Computed values

At the GGA-PBEsol level, Zr2Pt2GeSn (space group R3m) shows a mean atomic volume of 20.2 Å³/atom.
According to PET-OMat-S (machine-learned potential), orthorhombic Hf2ZrPt3Ni3Zn3 (space group Imm2) has an enthalpy of formation of -0.65 eV atom⁻¹.
According to HSE, HgCrF6 (space group R-3) has a mean atomic volume of 14.9 Å³/atom. In experiments on it, the volume is 13.54 Å³/atom (diffraction).
According to GGA-PBEsol, tetragonal WMoRu (space group P4/nmm) has a DOS near E_F (about ±0.2 eV) of 0.734 states/eV per atom, a shear modulus (VRH average) of 90.67 GPa, a VRH Young's modulus of 245.7 GPa, an elastic stiffness coefficient c11 of 377.3 GPa, an elastic stiffness coefficient c12 of 279.6 GPa and an elastic stiffness coefficient c13 of 230.4 GPa.
According to r²SCAN, cubic AuAgSn (space group F-43m) has a mean atomic volume of 22.3 Å³/atom.
At the AM05 level, cubic CaZn (space group Pm-3m) shows a DOS near E_F (about ±0.2 eV) of 0.672 states/eV per atom, an average Fermi velocity of 6.164 10⁵ m/s, a polarization-averaged intraband plasma energy of 5.895 eV and a ⟨ρλ⟩ (orientational average) of 10.53 10⁻¹⁶ Ω m².
According to RS-DDH, KNaGe2H6 (space group Pm) has a calculated bandgap of 3.76 eV.
At the optPBE-vdW level, MgTiCu4 (space group F-43m) (on the lattice of MgHfCu4) shows a DOS near E_F (about ±0.2 eV) of 0.649 states/eV per atom.